Calculated properties

formula & symmetry & case & functional & remark & result & experimental value \\
\hline
ordered Sn0.75Ge0.25O2 & Immm, #71 & - & HSE06 hybrid DFT & - & longest distance from O to its first shell of neighbours 2.076 Å & - \\
Hf2TiIrO8 & C2/m, #12 & - & MACE-MPA-0 (machine-learned potential) & - & shear modulus (Hill average) 84.72 GPa; Young's modulus (Hill average) 224.8 GPa; Poisson's ratio (Hill average) 0.327; longitudinal speed of sound in a polycrystal 6.258 km/s; transverse speed of sound in a polycrystal 3.174 km/s; elastic Debye temperature 463.5 K & - \\
ordered ZrNbAl0.5Ga0.5 & I4mm, #107 & - & MACE-MPA-0 (machine-learned potential) & - & highest zone-centre vibration of the computed cell 265.2 cm⁻¹; energy relative to the P4/nmm order 0.634 meV/atom & - \\
KClF6 & R-3m, #166 & - & DSH & - & calculated band gap 7.0 eV & - \\
K2Ge2F4ICl & Pm, #6 & - & r2SCAN meta-GGA & doubtful & mean electron mass 0.99 m_e & - \\
V3In & P4/mmm, #123 & - & r2SCAN meta-GGA & - & elastic Debye temperature 429.0 K & - \\
TiSi2O6 & C2 & +1.2% uniaxial strain along [010] & DFT-LDA & - & volume 14 Å³/atom & - \\
ordered InZrSe1.5S1.5 & Pm, #6 & +3% (001) biaxial strain & PET-OMat-S (machine-learned potential) & - & volume 28 Å³/atom & - \\
Cs2Sn2O5 & C2/m, #12 & - & DFT (PBEsol) & - & volume 20 Å³/atom & - \\
In4Al2NAs5 & P3m1 & at 1.5 GPa & TASK & doubtful: so small a gap may close between the k-points & median energy of the optical transitions 4.884 eV & - \\
MgZn2O3 & P3m1, #156 & - & HSE06 hybrid DFT & - & calculated smallest direct gap 2.965 eV & MgZn2O3 (alloy, P63mc): band gap = 3.99 eV (film, optical transmission) \\
FeCuAl & P4/nmm, #129 & ↑↑↓↓ spin order & r2SCAN meta-GGA & - & largest spin moment on one atom 2.367 μB & - \\